| crystal | space group | system | measured | method | remark | result |
|---|---|---|---|---|---|---|
| VCo | Pm-3m | - | - | PBEsol | - | density of states within about 0.2 eV of the Fermi energy 1.128 states/eV per atom; average band velocity magnitude at EF 2.554 10⁵ m/s; degree of spin polarisation around EF 64.82 %; largest on-site spin moment 1.256 μB |
| ordered In₀.₅Al₀.₅N | P3m1 | -1% biaxial strain in the (11-20) plane | - | r2SCAN | - | unit-cell parameter a 3.291 angstrom; unit-cell parameter c 5.402 angstrom; mass per unit volume 5.517 g/cm³; nearest-neighbor distance averaged over all atoms 1.940 angstrom; minimum first-shell coordination distance d_min of In 2.089 angstrom; maximum first-shell bond length around indium 2.170 angstrom |
| Li₂CaSe₂ | P-3m1 | - | - | HSE06 | - | calculated minimum direct band gap 4.352 eV |
| Fe8In | I4/mmm | - | - | r2SCAN+rVV10 | - | magnetic moment 2.4 μ_B/atom |
| Pt₅Rh | P4/mmm | - | - | r2SCAN | - | mass per unit volume 19.86 g/cm³; nearest-neighbor distance averaged over all atoms 2.741 angstrom; unit-cell parameter a 2.764 angstrom; unit-cell parameter c 11.80 angstrom; ⟨d⟩ from the Rh site to its 12 NNs 2.733 angstrom |
| Cu₂ZrSe₃ | C2/m | - | - | PBEsol | - | calculated minimum direct band gap 0.449 eV |
| Nb3B4 | Immm | -2.4% biaxial strain in the (100) plane | unstrained Nb3B4 (Immm): volume = 10.97 Å³/atom (diffraction) | r2SCAN+SOC | - | volume 10 Å³ per atom |
| Al3As2Sb | I-4m2 | at 6 GPa | - | PET-OMAD-S (machine-learned potential) | - | volume 23 Å³ per atom |
| SrCaY2Au4Zn4 | C2/m | - | - | HSE06 | doubtful: the average over energy may be far from the value at the Fermi level itself, and can even change the other way | density of states within about 0.4 eV of the Fermi energy 0.522 states/eV per atom |
| PdIn | P6₃/mmc | - | - | LDA | - | density of states within about 0.2 eV of the Fermi energy 0.355 states/eV per atom |
| Ti₄N | Pm-3m | on the lattice of Zr4N | - | TM | - | magnetic moment 0.1 μ_B/atom |
| Y₂AsN | P4/mmm | - | - | PBEsol | without LO-TO splitting | highest phonon wavenumber at q = 0 (without LO–TO splitting) 292 1/cm |
| MnAl₅ | P-62m | +1% biaxial strain in the (0001) plane | - | r2SCAN | - | lattice strain perpendicular to the (0001) planes -0.491 % |
| HfAgGa | P-6m2 | on the lattice of HfAgSi | - | rev-vdW-DF2 | - | density of states within about 0.2 eV of the Fermi energy 0.497 states/eV per atom; average band velocity magnitude at EF 4.956 10⁵ m/s |
| GaVO₄ | P2/c | - | - | PBEsol | - | ⟨d⟩ from the Ga site to its 6 NNs 1.989 angstrom |
| V₄CrFe | P4/mmm | +2% biaxial strain in the (001) plane | - | PET-OMAD-S (machine-learned potential) | - | lowest Γ-point phonon frequency excluding acoustic modes (imaginary reported as negative) 105.4 1/cm |
| Mg3ZnO4 | C2/m | - | - | HSE06+BSE | - | binding energy Eb of the lowest-energy direct exciton 0.578 eV; 589 nm refractive index with excitonic contributions included 1.829 |
| Bi₂O₂Se | I4/mmm | +1.2% shear strain between [100] and [001] | - | optB88-vdW | - | energy relative to the unstrained structure 0.156 meV per atom; shearing stress (τ) 0.261 GPa |
| HfTiO | P3m1 | on the lattice of HfZrO | - | r2SCAN | - | density of states within about 0.2 eV of the Fermi energy 0.319 states/eV per atom; average band velocity magnitude at EF 4.636 10⁵ m/s |
| Si₃GeSn₂ | P3m1 | - | - | PBEsol | - | lowest Γ-point phonon frequency excluding acoustic modes (imaginary reported as negative) 49.07 1/cm |
| CoCuAl5 | Cm | - | - | HSE06 | - | density of states within about 0.2 eV of the Fermi energy 0.326 states/eV per atom |
| NaBrF2 | P63/mmc | - | - | PBEsol | - | static dielectric constant κ 6 |
| Ni4N | Pm-3m | +1.2% biaxial strain in the (001) plane | - | LDA | - | density of states within about 0.2 eV of the Fermi energy 1.671 states/eV per atom; degree of spin polarisation around EF -48.70 %; largest on-site spin moment 0.625 μB |
| Na₂SrSe₂ | P-3m1 | - | - | r2SCAN+rVV10 | - | volume 27 Å³ per atom |